Task: estimate the HSEsol result for Ba4Lu3HO7Br2 in I4mm.
Answer: calculated direct gap E_g^dir 5.17 eV, crystal density 7.08 g cm⁻³ and signed distance to the hull of all other phases (positive above) 29 meV/atom

Task: estimate the hybrid DFT (HSE06) result for CdTl₂Te₄ in No. 82.
Answer: calculated direct gap E_g^dir 0.70 eV

Q: What does hybrid DFT (HSE06) give for Nb3VO10 in C2/c?
A: The calculated direct gap E_g^dir is 3.59 eV.

Q: What does hybrid DFT (HSE06) give for MgLi₆Te₄ in No. 137?
A: The calculated direct gap E_g^dir is 3.34 eV.

Q: What does hybrid DFT (HSE06) give for MoTl₂O₆ in No. 150?
A: The calculated direct gap E_g^dir is 2.55 eV.

Q: What does r2SCAN+rVV10 give for ZnCd₃Te₄ in No. 121?
A: The calculated direct gap E_g^dir is 1.30 eV.

In the lab, Li2CdSnS4 (Pmn21) shows a band gap of 3.26 eV (powder, diffuse reflectance) and an optical gap of 3.26 eV (diffuse-reflectance spectroscopy).
Task: estimate the HSE06+D3 result for Li2CdSnS4 in C2/m.
Answer: calculated direct gap E_g^dir 2.57 eV, calculated fundamental gap including spin–orbit effects 2.57 eV, crystal density 3.48 g cm⁻³ and signed distance to the hull of all other phases (positive above) 71 meV/atom

Experimentally, ZnF2 (P42/mnm) has a band gap of 7.0 eV and a density of 4.9 g/cm³ (tetragonal).
Q: What does hybrid DFT (HSE06) give for rutile ZnF₂ in No. 136?
A: The calculated direct gap E_g^dir is 6.15 eV, the crystal density is 4.86 g cm⁻³ and the signed distance to the hull of all other phases (positive above) is -2490 meV/atom.

Q: What does hybrid DFT (HSE06) give for CdHgSi₂As₄ in No. 82?
A: The calculated direct gap E_g^dir is 0.97 eV.

Task: estimate the hybrid DFT (HSE06) result for Cs2Ag2TiTe4 in P42/mcm.
Answer: calculated direct gap E_g^dir 1.97 eV

Q: What does hybrid DFT (HSE06) give for RuGa2Sb6 in P-1?
A: The calculated direct gap E_g^dir is 0.66 eV and the calculated fundamental gap including spin–orbit effects is 0.55 eV.

Task: estimate the hybrid DFT (HSE06) result for UVO3(AsO4)(SeO4) in P-1.
Answer: calculated direct gap E_g^dir 3.46 eV and calculated fundamental gap including spin–orbit effects 3.28 eV